First-principles data

Compound  Space group  Case  Method  Remark  Result  experimental value
SrCu$_{2}$GeP  I4mm  -  optB88-vdW  -  computed energy band gap 0.00 eV  -
BiSbTe$_{5}$  Cm  -3% [010] uniaxial strain  rVV10  -  lowest optical phonon frequency at Γ (imaginary shown as negative) 33.42 1/cm  -
titanium disulphide (TiS$_{2}$)  P6$_{3}$mc  under biaxial strain of +2.4% in the (0001) plane, other dimensions fixed  r²SCAN+rVV10  -  computed minimum direct energy gap 0.706 eV  -
Ta2NbGe2  P4/mbm  -  GGA-PBEsol  -  elastic stiffness constant C$_{33}$ 279.1 GPa; elastic stiffness constant C$_{44}$ 130.4 GPa; Poisson's ratio (Hill) 0.296; polycrystalline P-wave velocity 5.173 km/s; aggregate shear-wave velocity V$_{S}$ 2.785 km/s; Debye temperature derived from elastic moduli 364.9 K  -
Cu2AuAsSe4  I-42m  -  rev-vdW-DF2  doubtful: it includes the strain energy of another functional's geometry  Cu$_{3}$AsSe$_{4}$–Au$_{3}$AsSe$_{4}$ mixing energy (I-42m endmembers as reference) -0.573 meV/atom  -
MgHfZrAg  P4mm  -  GGA-PBEsol  -  intrinsic resistivity at 300 K 19.3 uOhm cm  -
Ti$_{2}$PtPd  Cmmm  -  r2SCAN meta-GGA  -  heat of formation -0.76 eV/atom  -
Zr$_{2}$Ru$_{3}$PdSi$_{3}$  Amm2  -  MACE-MPA-0 (machine-learned potential)  -  lowest optical phonon frequency at Γ (imaginary shown as negative) 85.95 1/cm  -
AuCu$_{3}$  Pmm2  -  DFT-LDA  -  volume 12.6 A^3/atom  AuCu3 (Pm-3m): volume 13.08 Å³/atom (diffraction)
In3GaSe2S2  R3m  at 6 GPa  HSE06+D3(BJ)  -  computed energy band gap 1.50 eV  -
Rb$_{2}$PbO$_{3}$  Cmc2$_{1}$  -  PET-OMat-S (machine-learned potential)  -  lattice thermal conductivity at 300 K, averaged over x, y and z 1.010 W m⁻¹ K⁻¹; isotropic average of the lattice thermal conductivity tensor at 300 K in the absence of isotopic disorder 1.011 W m⁻¹ K⁻¹  -
TiMo$_{4}$  R-3m  -  HSE06 hybrid DFT  -  computed energy band gap 0.00 eV  -